DFT results

InAlPAs (Cc), neutral As vacancy, 32-atom cell
functional: PBEsol
mean radial displacement of the defect's first coordination shell (positive outward): -0.212 Å
largest host-atom relaxation distance: 0.714 Å

ReSTe (F-43m), (001) surface, 10.2 Å film
functional: BLYP
workfunction: 4.32 eV

Y3AlO6 (R3)
functional: SevenNet-0 (machine-learned potential)
ΔHf: -3.35 eV/atom

NiAlF5 (C2/m)
functional: PBEsol
highest spin magnetic moment among all atomic sites: 1.636 Bohr magnetons

Zr4InAlN2 (P-6m2), ε_biaxial = -2%, strain plane (0001)
functional: PBEsol
electronic density of states near the Fermi level (within about 0.4 eV): 0.374 states/eV per atom

PbSi4C5 (I-4)
functional: PW91
calculated maximum gap around the Fermi energy: 1.923 eV
calculated highest occupied to lowest unoccupied eigenvalue gap: 1.923 eV

NiAs-type chromium(II) telluride
functional: HSE03
calculated band-gap energy: 0.00 eV
observed: band gap = 0 eV (B8_1 (NiAs type), metallic, no gap)

(10-10) InGaS3 surface (R32), thickness t = 7.4 Å
functional: vdW-DF-cx
electron affinity: 4.75 eV

Cu2MnSiS4 (Pmn2_1)
functional: r2SCAN
cell volume per atom: 18.4 Å^3/atom

ruthenium monoaluminide (P4/mmm), Ga substitutional on Al, doped with 6.25% gallium and biaxially strained by +3% in the (001) plane
functional: PBEsol
electronic density of states near the Fermi level (within about 0.4 eV): 0.756 states/eV per atom

hexagonal zinc monosulfide, Br substitutional on S, substituted fraction x = 1/18
functional: r2SCAN
lattice parameter a: 3.845 Å
lattice constant c: 6.305 Å
average bond length at the dopant site (4 nearest neighbors): 2.644 Å
relative change in volume per atom: 2.947 %

(001) Al4SiO8 surface (C2/m), thickness t = 7.4 Å
functional: RPBE
electron affinity: 3.87 eV

CoC2N2S2 (C2/m), sheet, 2 layers
functional: PBE
highest spin magnetic moment among all atomic sites: 0.799 Bohr magnetons

InZrCN, (110) film, about 9 Å thick (on the ordered crystal's own axes), with Ga for the outermost In
functional: PBE
workfunction: 3.91 eV

Mg2Zn3O5 (Cm), Ag substituting for Zn (site 3 of 3), 1 in 9
functional: LDA
calculated maximum gap around the Fermi energy: 1.181 eV
calculated highest occupied to lowest unoccupied eigenvalue gap: 0.000 eV
observed: Zn0.6Mg0.4O (alloy, wurtzite, P63mc): optical gap = 4.35 eV (film, 298 K, approximate, excitonic absorption edge, barrier layers, optical transmittance)

PbB2SnO6 (R-3)
functional: SCAN
calculated maximum gap around the Fermi energy: 3.882 eV
calculated highest occupied to lowest unoccupied eigenvalue gap: 3.882 eV

PdZnAl4 (I422), (100) surface, 12.4 Å film
functional: PBE
specific surface energy: 1.04 J/m2

cubic BAs (F-43m)
functional: PBE0@PBE
calculated band-gap energy: 2.49 eV
observed: band gap = 1.83 eV (zincblende, single crystal, UV-Vis transmission)

SnGe3SSe3 (Pm), neutral Ge vacancy (next to 1 S and 2 Se), 32-atom cell, μi = μi(pure element)
functional: rVV10
energy of formation: 1.78 eV

zincospiroffite (Zn2Te3O8)
functional: PBEsol
ΔHf: -1.26 eV/atom
observed: formation enthalpy = -1722 kJ/mol, or -1.373 eV/atom (powder, 298.15 K, acid-solution calorimetry in 5 N HCl)

InAlO3 (C2/m), (001) surface, 17.6 Å film
functional: PBE
nearest-neighbor distance averaged over all atoms: 1.855 Å
vertical distance between the film's topmost and bottommost nuclei: 16.51 Å
shortest interatomic distance: 1.758 Å

(11-20) beta-potassium bismuth disulfide surface, thickness t = 8.3 Å
functional: PBEsol
remark: doubtful: it includes the strain energy of another functional's geometry
specific surface energy: 0.36 J/m2

(11-20) GaInAsSb surface (R3m), thickness t = 6.6 Å
functional: PBEsol
electron affinity: 4.57 eV

Ta3Ge2Si4 (C222)
functional: optB88-vdW
electronic density of states near the Fermi level (within about 0.4 eV): 0.306 states/eV per atom